First-principles data

Formula  Symmetry  Case  Method  Remark  Result  measured
Al₂Cu  No. 12  -  r²SCAN  -  e-ph coupling constant 0.344; 300 K electron mean free path 15.61 nm  -
TaWGe₂Si₂  No. 12  -  r²SCAN  -  e-ph coupling constant 0.252; 300 K electron mean free path 11.97 nm  -
Mo₂RuAl  No. 71  -  r²SCAN  -  e-ph coupling constant 0.374; 300 K electron mean free path 9.797 nm  -
orthorhombic RuB₂  -  +1% biaxial strain in the (010) plane  PBEsol  -  e-ph coupling constant 0.411; 300 K electron mean free path 7.379 nm  unstrained RuB2 (Pmmn): electron–phonon coupling constant = 0.45 (polycrystal, by McMillan's formula, McMillan formula)
Ti₄AuIn₃  No. 123  -  r²SCAN  doubtful: the k-mesh, or the interpolation on it, may be too coarse  e-ph coupling constant 0.450  -
WNb  P21/m  on the lattice of TaNb  r²SCAN  -  e-ph coupling constant 0.445; 300 K electron mean free path 8.699 nm  -
Mg₂Sc₆BO  No. 225  -  r²SCAN  doubtful  e-ph coupling constant 0.703; 300 K electron mean free path 1.914 nm  -
Ba₂Cu₃P  No. 25  on the lattice of Ba2Pd3P  r²SCAN  -  e-ph coupling constant 0.393; 300 K electron mean free path 5.530 nm  -